Computed values

Within r²SCAN+rVV10, ZnBaAs2 [I4/mmm] is found to have a formation enthalpy of -0.84 eV per atom.
InCu2Ba5 [I4/mcm] was studied in DFT (r2SCAN), where its unscreened Drude plasma frequency ħω_p equals 1.75 eV, its minimum unscreened plasma energy over polarizations equals 1.57 eV, its lowest-energy plasmon equals 8.03 eV, its plasmonic figure of merit −ε′/ε″ at 633 nm equals 0.48, its α_s (opaque sample) equals 43 % and its luminous transmittance T_lum for a 10 nm thin film equals 44 %.
Within DFT (r2SCAN), ZnCdK2F6 [Fm-3m] is found to have a mean Bader effective charge Q_B of K of 0.91 e, a mean Bader effective charge Q_B of Cd of 1.49 e, a mean Bader effective charge Q_B of Zn of 1.52 e and a mean Bader effective charge Q_B of F of -0.80 e.
CsFePdF6 [P312] was studied in r²SCAN+U, where its formation enthalpy equals -2.34 eV per atom.
Within r²SCAN+U, Co2IrO6 [P42/mnm] is found to have a 3d orbital population per Co atom (occupied states) of 7.1, a centre of gravity of the occupied Co 3d states with respect to the top of the valence band of -3.12 eV, a 5d orbital population per Ir atom (occupied states) of 6.2, a centre of gravity of the occupied Ir 5d states with respect to the top of the valence band of -4.82 eV, a 2p orbital population per O atom (occupied states) of 4.8 and a centre of gravity of the occupied O 2p states with respect to the top of the valence band of -4.39 eV.
HgAg2SiSe4 [I-42m] was studied in hybrid DFT (HSE06), where its calculated band gap E_g equals 0.93 eV.
Pd3Ti3GeSi2 [P-62m] was studied in DFT (r2SCAN), where its 3d orbital population per Ti atom (occupied states) equals 2.9, its occupied Ti 3d band centre relative to E_F equals -1.84 eV, its 4d orbital population per Pd atom (occupied states) equals 9.2, its occupied Pd 4d band centre relative to E_F equals -4.10 eV, its 4s orbital population per Ge atom (occupied states) equals 1.4 and its occupied Ge 4s band centre relative to E_F equals -9.36 eV.
Tl2HgPuSe4 [P2/m] was studied in r²SCAN+rVV10, where its calculated band gap E_g equals 0.12 eV.
RaCe2Mn2O7 [I4/mmm] was studied in hybrid DFT (HSE06), where its size of the largest magnetic moment inside any manganese atomic sphere equals 3.54 μB and its size of the largest magnetic moment inside any cerium atomic sphere equals 0.91 μB.
Within DFT (r2SCAN), Sc3PTe2 [C2/m] is found to have a wavelength of the dip in reflectivity of 500 nm and a dip reflectivity R_dip of 28 %.
Within DFT (r2SCAN), ReK2RbCs2O6 [C2/m] is found to have a conduction-band density-of-states effective mass of 0.96 m0, a N_C (300 K) of 2.4e+19 cm⁻³, a ΔE to next CB of 0.40 eV, a m_h of 8.8 m0, a density-of-states mass m_d* for holes of 19 m0 and a VB effective density of states at room temperature of 2e+21 cm⁻³.
TiLiRbI6 [P312] was studied in r²SCAN+rVV10, where its Ti-site field-gradient asymmetry parameter equals 0.00, its magnitude of C_Q(Ti) equals 1.26 MHz, its max. NQR freq. (Ti) equals 0.269 MHz, its I-site V_zz equals 31.1 ×10²¹ V/m², its I-site field-gradient asymmetry parameter equals 0.01 and its magnitude of C_Q(I) equals 518 MHz.
Within DFT (r2SCAN), GaInZnSe2S2 [C2] is found to have a pressure coefficient of the band gap dE_g/dP of 61.5 meV/GPa, a calculated bandgap volume deformation potential α_V of -2.57 eV, a calculated volume deformation potential of the minimum direct band gap of -2.57 eV and a K of 41.7 GPa.
Within DFT (r2SCAN), In2PtSc [Cmcm] is found to have a C44 of 52.5 GPa, a C55 of 70.2 GPa and a C66 of 32.4 GPa.
Sr2Ca2Ag15 [R-3m] was studied in DFT (r2SCAN), where its unscreened Drude plasma frequency ħω_p equals 4.90 eV, its minimum unscreened plasma energy over polarizations equals 4.78 eV, its lowest-energy plasmon equals 8.26 eV, its plasmonic figure of merit −ε′/ε″ at 633 nm equals 2.1, its α_s (opaque sample) equals 22 % and its luminous transmittance T_lum for a 10 nm thin film equals 49 %.
La5Ge4 [Pnma] was studied in DFT (r2SCAN), where its mean atomic volume equals 29.0 Å³/atom. In the lab, it shows a volume of 28.46 Å³/atom (diffraction).
Within DFT (r2SCAN), ZnMo4Ti5 [P4/mmm] is found to have a formation enthalpy of -0.08 eV per atom.
Within r²SCAN+rVV10, IrLu6Br10 [P-1] is found to have a net μ_spin (SOC) of 0.94 μB per formula unit.
Within r²SCAN+U, NiVB2O6 [P-1] is found to have a conduction-band density-of-states effective mass of 21 m0, a N_C (300 K) of 2.4e+21 cm⁻³, a ΔE to next CB (same spin) of 0.13 eV, a m_h of 11 m0, a density-of-states mass m_d* for holes of 12 m0 and a VB effective density of states at room temperature of 1.1e+21 cm⁻³.
Within DFT (r2SCAN), MnCaAs2 [P4/nmm] is found to have a wavelength of the dip in reflectivity of 480 nm and a dip reflectivity R_dip of 32 %.
BaCe2NiS5 [I4/mcm] was studied in DFT (r2SCAN), where its Ba-site V_zz equals -3.40 ×10²¹ V/m², its Ba-site field-gradient asymmetry parameter equals 0.01, its magnitude of C_Q(Ba) equals 19.4 MHz, its max. NQR freq. (Ba) equals 9.70 MHz, its Ni-site V_zz equals 7.90 ×10²¹ V/m² and its Ni-site field-gradient asymmetry parameter equals 0.32.
Within DFT (r2SCAN), In4Mg2Sr3 [C2/m] is found to have a hyperbolic bandwidth of 0.00 eV and an average interband ε₂ between 800 and 2500 nm of 30.
MnMg4Se5 [Cm] was studied in r²SCAN+rVV10, where its electron effective mass m* equals 0.27 m0.
Within DFT (r2SCAN), Cu2LuTbO2Se2 [P4mm] is found to have an in-plane (ab) hole effective mass of 0.61 m0 and a c-axis hole mass m_h,c of 3.1 m0.